| crystal | space group | case | functional | remark | result | experiment |
|---|---|---|---|---|---|---|
| GaP (gallium phosphide) | - | under biaxial strain of +0.5% in the (001) plane | PBEsol on HSE06 bands + spin-orbit coupling | - | 300 K electron mobility averaged over x, y and z 411.4 cm2/V·s; electron mobility (strain-plane average, 300 K) 550.6 cm2/V·s; electron drift mobility at 300 K, perpendicular to the strain plane 133.1 cm2/V·s; directionally averaged hole mobility at 300 K 277.4 cm2/V·s; average hole mobility in the strained plane at 300 K 264.3 cm2/V·s; mobility of holes along the normal to the strained plane at T = 300 K 303.5 cm2/V·s | GaP (zincblende, F-43m): electron mobility 160 cm²/(V s) (300 K, donor density about 1e17 cm-3); unstrained GaP (zincblende, F-43m): hole mobility 150 cm²/(V s) (300 K) |
| AuPd2Sn | P-6m2 | - | r²SCAN+SOC | - | density of states within about 0.2 eV of the Fermi energy 0.309 states/eV per atom; mean carrier speed at the Fermi energy 6.865 10⁵ m/s | - |
| In (indium) | I4/mmm | under biaxial strain of +1% in the (001) plane | PET-OMAD-S (machine-learned potential) | doubtful | strain energy Es 0.022 meV/atom; mean in-plane stress σ∥ (positive = tensile) 0.153 GPa | - |
| hcp hafnium | P6₃/mmc | - | GGA-PBEsol | without LO-TO splitting | ω_max(Γ) 105 1/cm | - |
| cristobalite-type boron phosphate | I4̄ | - | PET-OMAD-S+D3(BJ) (machine-learned potential) | - | mean phonon thermal conductivity κph at a temperature of 300 K 49.05 W/(m·K); κL (⊥ c, 300 K) 51.86 W/(m·K); c-axis lattice thermal conductivity at 300 K 43.45 W/(m·K); κl,avg (300 K, no isotope scattering) 49.29 W/(m·K) | - |
| CuRuTa₂ | P4mm | - | LDA | - | calculated band gap Eg 0.0 eV | - |
| AuAg₃Mg₄ | Im3̄m | - | GGA-PBEsol | - | density of states within about 0.4 eV of the Fermi energy 0.288 states/eV per atom; maximum zone-centre vibrational frequency of the computational cell 259.7 1/cm; ΔE_mix vs. Pm3̄m MgAg and Pm3̄m MgAu -4.113 meV/atom | - |
| hexagonal diamond Si | P63/mmc | +3% biaxial strain in the (0001) plane | spline MEAM (force field) | - | strain energy Es 25.37 meV/atom; mean in-plane stress σ∥ (positive = tensile) 6.627 GPa | - |
| brucite MgH₂O₂ | P3̄m1 | -0.5% axial strain in the [112̄0] direction | PBE+D3(BJ) | - | bulk modulus B 58 GPa | unstrained MgH2O2 (P-3m1): bulk modulus 42 GPa (quasi-hydrostatic compression) |
| TaSiC₂ | P3m1 | - | GGA-PBE | - | in-plane ρλ product 14.79 10⁻¹⁶ Ω m²; ρ0 × λ (∥ c) 12.70 10⁻¹⁶ Ω m² | - |
| L12 scandium trialuminide | - | external pressure of 10 GPa | GGA-PBEsol | without LO-TO splitting | ω_max(Γ) 388 1/cm | - |
| wurtzite boron nitride | - | under biaxial strain of +1.6% in the (112̄0) plane | mBJ | - | CBM effective mass 0.44 m_e | - |